First-principles data

Formula, Symmetry, System, measured, Method, Volume [Å³/atom]
15R-zinc sulphide, -, -, "volume 19.85 Å³/atom (15-layer polytype, diffraction)", r2SCAN, 19.6
Ba3CaSe4, "Cmmm, orthorhombic", -, -, HSE06, 34.0
ZrTaC, C2/m, -, -, r²SCAN+SOC, 15.4
Ba2F6Pb, "Immm, orthorhombic", under biaxial strain of -0.8% in the (010) plane, -, MS-B86bl, 19.5
Cd2S2TeZn, "I-4m2, tetragonal", -, -, r2SCAN, 26.2
AlAsGaIn2P3, "Cm, monoclinic", under biaxial strain of +0.5% in the (010) plane, -, GFN1-xTB (tight binding), 24.0
magnesium aluminum oxide spinel, -, under biaxial strain of -2.4% in the (111) plane, unstrained MgAl2O4 (Fd-3m): volume 9.87 Å³/atom (diffraction), PBEsol, 9.2
Y3PBi2, P-3m1, -, -, MACE-MPA-0 (machine-learned potential), 28.3